First-principles data

Calculations on Ca5PdSn2 (Fmmm, No. 69) with r2SCAN yield a volume of 30 Å³ per atom.

With r2SCAN, we obtain for InNb(PO4)2 (C2/m, No. 12) a volume of 16 Å³ per atom.

With r2SCAN, we obtain for double perovskite Ba2CdTeO6 a volume of 15 Å³ per atom.

With r²SCANh, we obtain for NaBeP (P63/mmc, No. 194) a volume of 17 Å³ per atom.

Calculations on Li8SnSi (I41/a, No. 88) with r2SCAN yield a volume of 17 Å³ per atom.

With r2SCAN, we obtain for Li5NiSb2 (Pmmn, No. 59) a volume of 18 Å³ per atom.

Calculations on Ba3Sr15Ni2 (R3m, No. 160) with r2SCAN yield a volume of 53 Å³ per atom.

With HSE06, we obtain for Ba2AuI4Br (C2/m, No. 12) a volume of 45 Å³ per atom.

With r2SCAN, we obtain for Be4Cr3N7 (R3, No. 146) a volume of 9 Å³ per atom.

With r²SCAN+U, we obtain for Fe3OsO8 (Cmmm, No. 65) a volume of 11 Å³ per atom.

Calculations on SrPb2WO6 (I4/m, No. 87) with r²SCANh yield a volume of 15 Å³ per atom.

With r²SCAN+D4, we obtain for Au3TeI (R3m) a volume of 32 Å³ per atom.

Calculations on P2H4S2 (C2/c, No. 15) with r²SCAN+D4 yield a volume of 17 Å³ per atom.

Calculations on Ca2YSbO6 (P21/c, No. 14) with r2SCAN yield a volume of 13 Å³ per atom.

Calculations on Al2(HPO4)(H2PO4)(PO4) (P1, No. 1) with r2SCAN yield a volume of 14 Å³ per atom.

Calculations on Cs2TlInF6 (Fm-3m, No. 225) with HSE06 yield a volume of 22 Å³ per atom.

With r2SCAN, we obtain for KCuO (Cmcm, No. 63) a volume of 21 Å³ per atom. As measured, KCuO (I-4m2) has a volume of 19.82 Å³/atom (diffraction).

Calculations on SrIrSi3 (I4mm, No. 107) with PBE yield a volume of 18 Å³ per atom.

Calculations on KCdInP2 (I-4m2, No. 119) with r2SCAN yield a volume of 27 Å³ per atom.

Calculations on CaAu2 (Imma, No. 74) with PBE yield a volume of 23 Å³ per atom. Experiment gives it a volume of 21.88 Å³/atom (diffraction).

Calculations on Ba5MgBi2Sb2 (Cm, No. 8) with HSE06 yield a volume of 44 Å³ per atom.

Calculations on RhO(OH) (P21/m) with r2SCAN yield a volume of 9 Å³ per atom.

With r2SCAN, we obtain for Lu2O2Te (I4/mmm, No. 139) a volume of 18 Å³ per atom.

Calculations on cesium magnesium fluoride (R-3m, No. 166) with r2SCAN yield a volume of 16 Å³ per atom.

Calculations on K5BiO4 (Cm, No. 8) with r2SCAN yield a volume of 23 Å³ per atom.

With r2SCAN, we obtain for Ba4Ta2O9 (P63/m, No. 176) a volume of 18 Å³ per atom. In the lab, Ba4Ta2O9 (P63/m) shows a volume of 17.83 Å³/atom (diffraction).

With r2SCAN, we obtain for Li3RhIn2 (P-3m1) a volume of 17 Å³ per atom.

With PBE, we obtain for Ag(BF4)F (P4/n, No. 85) a volume of 14 Å³ per atom. Measurements on it find a volume of 12.86 Å³/atom (diffraction).

Calculations on FeCoRuP (P4/nmm, No. 129) with r2SCAN yield a volume of 12 Å³ per atom.

With r2SCAN, we obtain for Sr2FeRuO4 (I4/mmm, No. 139) a volume of 14 Å³ per atom.

Calculations on KVP (P4/nmm, No. 129) with r2SCAN yield a volume of 28 Å³ per atom.

Calculations on Na2Sr2W3O12 (R32, No. 155) with HSE06 yield a volume of 21 Å³ per atom.